Crystal & Space group & Case & Theory & Cell volume per atom [Å3/atom] & experiment \\
\hline
Co$_3$NiCaO$_8$ & R-3m & - & r2SCAN+U & 12.0 & - \\
CuLiS & Cmcm & - & r²SCAN & 20.0 & - \\
HgBaGeSe$_4$ & I-4 & - & GGA-PBE & 31.1 & HgBaGeSe4 (Ama2): volume 29.65 Å³/atom (153 K, diffraction) \\
ThAl$_2$CaO$_6$ & R32 & - & HSE & 10.4 & - \\
Sm4Fe3GeO12 & P-1 & - & HSE & 11.6 & - \\
NbLiSe$_2$ & P6$_3$/mmc & - & HSEsol & 17.4 & - \\
CaSnN₂ & P6₃/mmc, no. 194 & - & r²SCAN & 13.1 & - \\
Fe$_3$NiLi$_2$F$_{12}$ & Cmm2 & - & r2SCAN+U & 11.1 & - \\
Sb2SeS2 & Pnma & - & HSEsol & 25.1 & - \\
KC2N3 & P1 & - & r²SCAN & 13.4 & KC2N3 (P21/c): volume 17.37 Å³/atom (diffraction) \\
BeMg$_2$N$_2$ & Ibam & - & r²SCAN & 9.1 & - \\
RhY$_4$LiSi$_4$ & C2/m & - & r²SCAN & 20.1 & - \\
WRu3Ga2 & Cmcm & no spin & r²SCAN & 14.0 & - \\
TiLa$_8$P & C2 & - & r²SCAN & 32.6 & - \\
RhCdF$_6$ & R-3 & - & r²SCAN & 13.7 & - \\
Eu$_2$NH$_2$ & P-3m1 & - & r²SCAN & 14.9 & - \\
Ni3Pb2S2 & R-3m & - & GGA-PBE & 18.4 & volume 17.51 Å³/atom (diffraction) \\
Mo4Ir15P & R-3m & - & r²SCAN & 14.3 & - \\
ZrY$_2$O$_5$ & Cmc2$_1$ & - & r²SCAN & 15.6 & - \\
VCrO$_3$ & Pnma & - & r2SCAN+U & 9.6 & - \\
TiTa3B2N2 & Amm2 & - & r²SCAN & 10.7 & - \\
arsenopyrite-type FeAsTe & - & - & r²SCAN & 18.0 & - \\
Ir$_2$ErSi & R-3m & - & GGA-PBE & 16.8 & - \\
Li4V3O7 & P1 & - & r2SCAN+U & 8.6 & - \\
Sc3CoC4 & Immm & - & r²SCAN & 11.0 & volume 11.11 Å³/atom (293 K, diffraction) \\
CoCl2 & Fd-3m & - & r2SCAN+U & 21.5 & CoCl2 (R-3m): volume 21.09 Å³/atom (diffraction) \\
TiS (titanium monosulfide) & R-3m & - & r²SCAN & 15.8 & TiS (P63/mmc): volume 15.18 Å³/atom (diffraction) \\
SrPbF6 & R-3 & - & r2SCAN+rVV10 & 13.2 & SrPbF6 (P42/mmc): volume 15.20 Å³/atom (diffraction) \\
InAu$_3$Rb$_2$ & Pmma & - & GGA-PBE & 30.3 & - \\
vacancy-ordered double perovskite cesium tellurium iodide & - & - & GGA-PBE & 49.1 & - \\
LiLu2In & Fm-3m & - & r²SCAN & 23.9 & - \\
InPtK$_2$ & I-42m & - & r²SCAN & 34.2 & - \\